1. AgHF2 (silver hydrogen difluoride) [P6_3/mmc, hexagonal]: SevenNet-0 (machine-learned potential) minimum optical phonon frequency ω_min at the Γ point (imaginary modes negative) 25.74 cm⁻¹
2. TaTi3C2Si2 [Pmm2]: MS0 formation enthalpy -0.2 eV/atom
3. ordered Si2.5Ge0.5P4 [Cc, monoclinic]: PBEsol V/N 20 Å³/atom
4. zirconium titanium iron arsenide Zr2Ti2Fe2As3 [Imm2, orthorhombic]: HSE06 N(E) within ~0.4 eV of E_F 0.392 states/eV per atom, spin polarization P close to the Fermi level -25.02 %, largest single-site spin moment (m_max) 2.816 μ_B
5. MoH3F3 [R3m, rhombohedral], under 8 GPa: rev-vdW-DF2 harmonic average of the effective mass of holes over crystal directions 1.488 m0
6. Ba2ZnCd [Imm2]: HSE06 formation enthalpy -0.2 eV/atom
7. V2OF5 [C2, monoclinic]: BEEF-vdW N(E) within ~0.2 eV of E_F 0.628 states/eV per atom, spin polarization P close to the Fermi level 100 %, largest single-site spin moment (m_max) 1.506 μ_B
8. In3Al2PSb4 [C2], +3% biaxial strain in the (001) plane: SCAN (remark: doubtful: the gap is so narrow that the bands may be inverted) electron effective mass m* 0.03 m0
9. SrSiF6 (strontium silicofluoride) [R-3, rhombohedral]: optPBE-vdW V/N 14 Å³/atom
10. lutetium copper oxide LuCuO2 [R-3m, rhombohedral]: r²SCAN bulk elastic modulus 134 GPa
11. C4H12F4O2S2Ge2 [P-1], at 4.5 GPa: PBEsol0 calculated bandgap energy 6.0 eV
12. AgBC4PN3 [R3m], +2.4% uniaxial strain along [11-20], other dimensions held: PBE0-1/3 calculated lowest direct bandgap 6.589 eV
13. ilmenite zinc tin trioxide: PBEsol V/N 11 Å³/atom
14. AgAlGeO4 [C2]: HSE12s calculated bandgap energy 3.3 eV
15. double perovskite NbLa2LiO6: PBEsol calculated lowest direct bandgap 3.540 eV
16. ScOF (scandium oxide fluoride) [R-3m, rhombohedral]: r²SCAN V/N 11 Å³/atom [experiment: ScOF (P21/c): volume 11.46 Å³/atom (diffraction)]
17. intermetallic Ca2NiLi3Ga4 [P-4m2, tetragonal]: r2SCAN+rVV10 N(E) within ~0.2 eV of E_F 0.515 states/eV per atom
18. B13C2 [R-3m, rhombohedral]: r²SCAN lattice parameter along the a axis 5.647 Å, unit-cell parameter c 12.09 Å, density ρ 2.456 g/cm3, average nearest-neighbour interatomic distance 1.635 Å [experiment: a = 5.67, c = 12.19 Å (rhombohedral, hexagonal axes); B6.5C (alloy, R-3m): density 2.44 g/cm³ (X-ray)]
19. SnSe2 (stannic selenide) [P-3m1, trigonal], at the lattice parameters of SnS2: rev-vdW-DF2 (remark: doubtful: the gap is so narrow that the bands may be crossed or inverted) calculated lowest direct bandgap 1.083 eV [experiment: unstrained SnSe2 (CdI2 type, P-3m1): smallest direct gap 1.62 eV (single crystal, 300 K, forbidden direct transitions, optical absorption edge)]
20. lead zinc oxide PbZn2O3 [Immm, orthorhombic]: SevenNet-l3i5 (machine-learned potential) formation enthalpy -1.2 eV/atom
21. strontium copper cadmium antimonide SrCu2CdSb2 [P-3m1, trigonal]: PBEsol N(E) within ~0.2 eV of E_F 0.172 states/eV per atom, elastic tensor component C11 122.4 GPa, elastic tensor component C12 64.83 GPa, elastic tensor component C13 34.73 GPa, elastic tensor component C33 77.80 GPa, elastic tensor component C44 0.47 GPa
22. platinum selenide Pt2Se3 [Cmcm, orthorhombic]: TASK (remark: doubtful) refractive index at 589 nm 3.043
23. GeBiSbTe4, nanosheet: HSE06@PBE calculated bandgap energy 1.2 eV
24. ordered CdPbS0.5SeTe0.5 [Amm2, orthorhombic]: PBEsol V/N 31 Å³/atom
25. strontium palladium arsenide SrPdAs [P-6m2, hexagonal]: LAK average band velocity magnitude at E_F 6.008 10⁵ m/s
26. Mg2AsN3 [Cmc2_1, orthorhombic], +2.25% shear deformation between [100] and [001]: DD-r2SCANH strong-absorption edge at α = 10 × 10⁴ cm⁻¹ 6.002 eV, reflectivity at 589 nm 11.35 %, refractive index at 589 nm 2.016, optical extinction coefficient at a wavelength of 589 nm 0.000, refractive index at 193 nm 2.704, optical extinction coefficient at a wavelength of 193 nm 0.301
27. TiTaSi3C5 [Cm, monoclinic], +1% uniaxial strain parallel to [001]: r²SCAN lattice parameter along the a axis 10.48 Å, unit cell dimension b 3.177 Å, unit-cell parameter c 8.074 Å, density ρ 5.294 g/cm3, average nearest-neighbour interatomic distance 1.922 Å, minimum distance from Ta to its nearest neighbors 2.064 Å
28. Al2In4PSb5 [P3m1, trigonal]: r²SCAN density ρ 5.048 g/cm3, average nearest-neighbour interatomic distance 2.703 Å, lattice parameter along the a axis 4.450 Å, unit-cell parameter c 22.11 Å, ⟨d_NN⟩ (In site, 4-fold coordination) 2.778 Å
29. SrPdP [P63/mmc]: WC calculated bandgap energy 0.0 eV
30. intermetallic TiNbCo5Al [Pmm2, orthorhombic]: PBEsol N(E) within ~0.2 eV of E_F 0.819 states/eV per atom
31. intermetallic Zr3Ga4 [Immm, orthorhombic], +0.5% (001) biaxial strain: PBEsol N(E) within ~0.2 eV of E_F 0.477 states/eV per atom, ΔE vs. the undeformed cell 0.584 meV/atom, average of the two in-plane principal stresses (tension taken as positive) 1.234 GPa
32. magnesium gold indium sulfide Mg2AuInS4 [I-42m, tetragonal]: r²SCAN electron effective mass m* 0.20 m0